Simulation summary

compound	symmetry	system	method	result	observed
MgNiAs	Pnma	-	r²SCAN+rVV10	shear modulus G 37 GPa; Young's modulus of elasticity 99 GPa	-
Ba$_2$PdSe	R-3m	-	r²SCANh	calculated energy gap 1.4 eV	-
Mg5S6	R-3m	-	hybrid DFT (HSE06)	enthalpy of formation -1.4 eV per atom	-
SiAsS	P-1	-	G0W0 from r²SCAN (with r²SCAN's spin-orbit coupling added)	smallest direct bandgap in single-shot GW (G₀W₀) with spin–orbit effects 2.79 eV; calculated G₀W₀+SOC gap difference E$_g$(direct) − E$_g$(fundamental) 0.41 eV	-
(010)-oriented BiGaHf$_2$Ti$_4$O$_{16}$ surface	P2/c	-	r²SCAN+rVV10	ionisation energy I at the semilocal level 8.34 eV; electron affinity χ from a semilocal functional 6.23 eV	-
ThB$_2$O$_5$	I-42d	-	hybrid DFT (HSE06)	mean atomic volume 10 A^3/atom	ThB2O5 (C2/c): volume 12.59 Å³/atom (diffraction)
CaAu$_2$AsTe	P3m1	-	DFT (r2SCAN)	enthalpy of formation -0.6 eV per atom	-
ordered Sn$_{0.75}$Ge$_{1.25}$O$_3$	R-3	substitutional nitrogen impurity at the oxygen site	r²SCAN+rVV10, against HSE06's band edges	acceptor level above the VBM 0.90 eV; depth of the deepest N level 0.90 eV	-
MgMn4Sc3Ti4O16	P2/m	-	DFT (r2SCAN)	max. atomic moment 3.96 μ_B; saturation magnetic polarisation J$_s$ 0.00 T; modulus of the electron spin polarization P(E$_F$) 0.00 %; magnetic energy difference ΔE = E$_{other}$ − E$_{FM}$ (lowest-energy other order) -33.9 meV per magnetic atom	-
CsKAgSeCl	Cmc2$_1$	-	r²SCAN+rVV10	enthalpy of formation -1.4 eV per atom	-
La$_2$SeS$_2$	Pnma	-	HSE06+D3	mean atomic volume 25 A^3/atom	-
Y$_3$CTe	Pm-3m	-	r²SCAN+rVV10	bulk modulus B 79 GPa	-